Crystal, Space group, Case, Method, Remark, Calculated band gap [eV], expt.
VCoGe2, "P4/nmm, no. 129", -, HISS, -, 0.00, -
KRb3Li4Te4, "I4mm, no. 107", -, N12, -, 2.12, -
Na2AlFeO4, "P2/m, no. 10", -, DFT-r2SCAN, -, 1.44, -
AgNa2Cl3, P-3m1, -, DFT-HSE06, -, 4.38, -
TiAu2, I4/mmm, -, DFT-PBEsol, -, 0.00, -
PtPd3Fe4, "I4/mmm, no. 139", ferromagnetic configuration, DFT-r2SCAN, -, 0.00, -
Ta3Ti4, "I4/mmm, no. 139", -, DFT-HSE06, doubtful: it relaxed to a cell whose proportions differ from the given one's by over 8%, 0.00, -
C20H12N4NiS8, "P-1, no. 2", -, rVV10, -, 0.00, -
Nd3Pt2In3, "P-62m, no. 189", -, GAM, -, 0.00, -
C3H9ClSn, "P21/m, no. 11", -, GAM, -, 4.62, -
MnNi7, "Fm-3m, no. 225", external pressure of 8 GPa, DFT-r2SCAN, -, 0.00, -
CoPS, "P21/c, no. 14", -, DFT-PBEsol, -, 0.25, "CoPS (pyrite-type derivative, tetragonal): band gap = 0.4 eV (298 K)"
CdZn3O4, R-3m, +2% biaxial strain in the (0001) plane, DFT-r2SCAN, -, 0.79, "CdZn3O4 (alloy, P63mc): band gap = 2.46 eV (film, near-band-edge luminescence)"
Pb3CGe2, "P-4m2, no. 115", -, DFT-HSE06, -, 0.00, -
Sr2HfPtO6, "C2/m, no. 12", external pressure of 10 GPa, DD-RSH-CAM, -, 4.67, -
WSSe, "P3m1, no. 156", "(0001) biaxial strain, ε = +0.75%", N12-SX, -, 0.93, "WSSe (R3m): optical gap = 1.77 eV (film, 1 layer, 295 K, micro-photoluminescence peak)"
Hf2Ti2SnS10, "C2/m, no. 12", external pressure of 2 GPa, vdW-DF-C09, doubtful: the gap is so narrow that the bands may be crossed or inverted, 0.12, -
ScPO4, "P6222, no. 180", -, DD-RSH-CAM, -, 9.53, "ScPO4 (I41/amd): optical gap = 7.5 eV (powder, exciton peak in VUV luminescence excitation spectrum)"
kyanite (Al2SiO5), "P-1, no. 2", "(001) biaxial strain, ε = -1%", DFT-HSE06, doubtful: a label or description may not fit the structure that was computed, 7.84, "unstrained Al2SiO5 (kyanite, P-1): band gap = 9.4 eV (300 K, normal-incidence specular reflectance)"
Au5Ga3, "P4/mmm, no. 123", -, DFT-HSE06, -, 0.00, -
B2PAs, I-42d, -, PBEsol+D3(BJ), -, 1.16, -
LuTaN2O, "P4mm, no. 99", external pressure of 10 GPa, DFT-HSE06, -, 1.91, -
As2S2Se, "R3m, no. 160", -, B1WC, -, 1.16, As2S2Se (amorphous): optical gap = 2.1 eV
Sc5PdGe4, "P4/mmm, no. 123", -, DFT-HSE06, -, 0.00, -
TiNbCu4Al2, "P4/mmm, no. 123", "(001) biaxial strain, ε = -1%", DFT-r2SCAN, -, 0.00, -
Y3FeIn, "Pm-3m, no. 221", -, DFT-HSE06, -, 0.00, -
NiPtBi3, "P21/m, no. 11", external pressure of 6 GPa, DFT-r2SCAN, -, 0.00, -
Na2TiF6, "P-31m, no. 162", at the lattice parameters of Na2ZrF6, DFT-r2SCAN, -, 5.37, -
MoMnBr5, C2/c, -, evGW0@r2SCAN, -, 3.12, -
Pd2CuGa, "P4/mmm, no. 123", -, PBEsol+DMFT, -, 0.00, -
Na2K2ZnBi2, R-3m, -, DFT-HSE06, -, 0.79, -
CaN6, Fddd, -3.6% biaxial strain in the (100) plane, B3PW91, -, 4.93, -